With DFT-r2SCAN, we obtain for TaP in Fm-3m a density of 10.93 g/cm³, a mean distance to the nearest neighbour of 2.525 Å, a lattice constant a of 5.051 Å and a mean distance from the P site to its 6 nearest neighbours of 2.525 Å. Experiment gives TaP (tetragonal, I41md) a density of 11.15 g/cm³. With PET-MAD-S 1.6 (machine-learned potential), we obtain for β-quartz SiO2 (biaxially strained by -1.6% in the (0001) plane) a volume of 13 Å³/atom. Experiment gives unstrained SiO2 (P6222) a volume of 13.23 Å³/atom (diffraction). Calculations on a sheet of In3GaSe3S with DFT-PBE yield a calculated smallest direct gap of 1.608 eV. With vdW-DF2, we obtain for rhombohedral NaNbO3 in R3c, no. 161 (-1.5% [0001] uniaxial strain) a calculated band gap of 2.7 eV. Experimentally, unstrained NaNbO3 (Pbcm) has a band gap of 3.26 eV. With DFT-PBE, we obtain for InGa2As3 in P63mc a formation energy of -0.3 eV/atom. With DFT (LDA), we obtain for Ni7Al2Ga2 in P-6m2, no. 187 (biaxially strained by -3% in the (0001) plane) a density of states within about 0.4 eV of the Fermi level of 0.571 states/eV per atom. With MACE-MPA-0 (machine-learned potential), we obtain for Ba2ScNbO6 in P4/mmm, no. 123 a volume of 15 Å³/atom. Calculations on Ti2NbMoN4 in P3m1 (+0.5% uniaxial strain along [1-100]) with TPSS yield a density of states within about 0.2 eV of the Fermi level of 0.645 states/eV per atom. With Stillinger-Weber (force field), we obtain for ZnCd5Te6 in P31m, no. 157 (biaxially strained by +1% in the (0001) plane) a volume of 33 Å³/atom. Calculations on an isolated sheet of NbSn2STe4Se with DFT-PBE (remark: doubtful) yield a density of states within about 0.2 eV of the Fermi level of 0.314 states/eV per atom. With DFT (LDA), we obtain for Ga4PAsSb2 in P1 (P1 order with 58% unlike pairs) a volume of 24 Å³/atom. With WC, we obtain for Cu2SSe in P-6m2, no. 187 a formation energy of -0.1 eV/atom.